Computed values

## Sr$_{2}$PtAl (space group R3m, No. 160)
WC results
calculated band gap: 0.00 eV

## KGaGeSeS$_{3}$ (space group P1, No. 1)
r²SCAN results
lowest optical phonon at the zone centre (negative if imaginary): 54.52 cm⁻¹
mean electronic relative permittivity: 4.562
long-wavelength refractive index (mean over directions): 2.136

## bismuthinite (Bi$_{2}$S$_{3}$)
PET-OMAD-S+D3(BJ) (machine-learned potential) results
volume: 22.9 Å³/atom
expt.: volume 25.36 Å³/atom (diffraction)

## WO$_{2}$Cl$_{2}$ (space group Pmc2$_{1}$, No. 26)
r2SCAN+rVV10 results
remark: doubtful
shortest distance from W to its first shell of neighbours: 1.753 Å
longest distance from W to its first shell of neighbours: 1.769 Å

## NS (space group P2$_{1}$/c, No. 14), at 6 GPa
HLE17 results
remark: doubtful: a label or description may not fit the structure that was computed
calculated band gap: 2.00 eV

## IrRhPt4Al6 (space group I4/mmm)
PET-OMat-S (machine-learned potential) results
elastic constant C44: 75.09 GPa
Poisson's ratio (Hill average): 0.349
longitudinal speed of sound in a polycrystal: 4.380 km/s
transverse speed of sound in a polycrystal: 2.107 km/s
elastic Debye temperature: 289.1 K

## Ba$_{2}$Mn$_{3}$As$_{2}$O$_{2}$ (space group I-4m2, No. 119)
PBEsol+U+SOC results
calculated band gap: 0.00 eV

## FeTaCSe2 (space group P3m1)
BEEF-vdW results
bulk modulus: 34 GPa

## RbCsAg$_{4}$P$_{2}$ (space group I-4m2, No. 119)
HISS+SOC results
calculated band gap: 1.73 eV

## Na$_{2}$TlInCl$_{4}$ (space group P2/m, No. 10)
GGA-PBEsol results
shear modulus (Hill average): 9.83 GPa
Young's modulus (Hill average): 25.86 GPa
Poisson's ratio (Hill average): 0.316
longitudinal speed of sound in a polycrystal: 3.024 km/s
transverse speed of sound in a polycrystal: 1.570 km/s

## Ti$_{3}$In (space group I4/mmm, No. 139), -1% uniaxial strain along [001]
MACE-MPA-0 (machine-learned potential) results
lowest optical phonon at the zone centre (negative if imaginary): 130.3 cm⁻¹

## L21 VRu$_{2}$Si, at 7.5 GPa
LAK results
remark: not the ground state
density of states within about 0.2 eV of the Fermi level: 0.529 states/eV per atom
mean Fermi velocity: 2.200 10⁵ m/s
spin polarisation near the Fermi level: 99.64 %
largest spin moment on one atom: 1.046 μB

## CaPtPb2O6 (space group Cmmm), +4.5% uniaxial strain along [100]
HSE results
energy relative to the unstrained cell: 16.52 meV/atom
uniaxial stress, positive in tension: 8.479 GPa

## SrCdOTe (space group P6$_{3}$mc, No. 186)
AM05 results
remark: without LO-TO splitting
highest zone-center phonon frequency: 496 cm-1

## HfCoNiSi3 (space group R3m)
r2SCAN+rVV10 results
calculated band gap: 0.00 eV

## Ga4Al2N4SbP (space group Cm), -1.5% biaxial strain in the (100) plane
r²SCAN results
remark: without LO-TO splitting
highest zone-center phonon frequency: 697 cm-1

## Fe$_{3}$Cu (space group P6$_{3}$/mmc, No. 194)
GGA-PBEsol results
net magnetic moment: 1.22 μB/atom

## Ba$_{2}$OS (space group R-3m, No. 166)
r²SCAN results
lowest optical phonon at the zone centre (negative if imaginary): 65.84 cm⁻¹

## AlB2N3 (space group I-4m2), +2.25% biaxial strain in the (110) plane
PBEsol+D3(BJ) results
volume: 7.4 Å³/atom

## Sr$_{2}$IrH$_{5}$ (space group I4mm, No. 107), +1.2% uniaxial strain along [001]
HSE results
calculated band gap: 1.22 eV

## ZrTiSi2 (space group Amm2)
SevenNet-l3i5 (machine-learned potential) results
elastic Debye temperature: 498.5 K

## BaSiF (space group R-3m, No. 166)
rev-vdW-DF2 results
remark: doubtful: the gap is so narrow that the bands may be crossed or inverted
calculated smallest direct gap: 0.108 eV

## FrAu$_{2}$CuSe$_{2}$ (space group C2/m, No. 12), +2% uniaxial strain along [010]
r²SCAN results
lattice constant a: 9.103 Å
lattice constant b: 6.688 Å
lattice constant c: 6.460 Å
density: 7.137 g/cm³
mean distance to the nearest neighbour: 2.584 Å
shortest distance from Fr to its first shell of neighbours: 3.718 Å

## SnGe$_{3}$C$_{2}$ (space group P3m1, No. 156), -1.6% biaxial strain in the (0001) plane
HSE results
calculated band gap: 0.00 eV